First-principles data

Zr2SSe2Te, 2D slab by GGA-PBE (remark: doubtful) -> density of electronic states g(E) within roughly 0.2 eV on either side of the Fermi level 0.100 states/eV per atom
molybdenum diselenide (MoSe2), 2D slab by HSE06@PBE (remark: doubtful: the step to a band edge, which was taken from another method's bands, may not hold here) -> ionization potential (IP) 5.46 eV
lithium phosphide (Li3P) in No. 191 by SevenNet-0 (machine-learned potential) -> atomic volume 20.6 A^3/atom [experiment: Li3P (P63/mmc): volume 14.63 Å³/atom (167 K, diffraction)]
SiGe in No. 166, +3% biaxial strain in the (10-10) plane by DFT-LDA -> ΔE vs. the undeformed cell 20.84 meV atom⁻¹, average in-plane normal stress (+ tensile, − compressive) 5.064 GPa
AlGa3Au2P6 in No. 8 by r²SCAN -> density of electronic states g(E) within roughly 0.4 eV on either side of the Fermi level 0.248 states/eV per atom
PZT 50/50 (Pb2ZrTiO6) in No. 99, -2% uniaxial strain along [110] by GGA-PBEsol -> lowest ω_opt(Γ) (< 0 if imaginary) 36.07 cm-1, mean clamped-ion dielectric constant 6.664, polarization-averaged long-wavelength refractive index 2.581 [experiment: PbZr0.5Ti0.5O3 (alloy, P4mm): refractive index 2.54 (film, ellipsometry at 633 nm); PbZr0.5Ti0.5O3 (perovskite, P4mm): electronic permittivity 5.64 (film, spectroscopic ellipsometry)]
TiMnPr2O6 in No. 225 by r²SCAN (remark: not the ground state; doubtful: it includes the strain energy of another functional's geometry) -> ΔHf -3.14 eV per atom
CuAu-ordered AlGaN2 by GGA-PBE -> εs 9.6
Ga3AlSb4 in P3m1 by revPBE -> atomic volume 30.7 A^3/atom
FeInLi2S4 in No. 22 by GGA-PBE -> maximum local spin moment 3.406 μB
Ga3AlAs3Bi in No. 38 by PET-OMAD-S+D3(BJ) (machine-learned potential) -> lowest ω_opt(Γ) (< 0 if imaginary) 24.42 cm-1
NaCuGaS3 in Imm2, on the lattice of NaCuInS3 by GGA-PBE -> nearest-neighbor distance averaged over all atoms 2.424 Å, average of the 7 shortest interatomic distances from the Ga site 2.792 Å
NiCdAg3Se4 in No. 215, spins ferromagnetic by LAK -> magnetization M 0.18 μ_B/atom
Sn2Au2CuAg in No. 71, -1.5% uniaxial strain along [001] by GGA-PBE -> density of electronic states g(E) within roughly 0.2 eV on either side of the Fermi level 0.339 states/eV per atom
GaCdS2Cl in No. 10 by DFT-LDA (remark: doubtful) -> mean clamped-ion dielectric constant 6.723, polarization-averaged long-wavelength refractive index 2.593
FeRu2Si in No. 225 by MACE-MPA-0 (machine-learned potential) -> lowest ω_opt(Γ) (< 0 if imaginary) 203.4 cm-1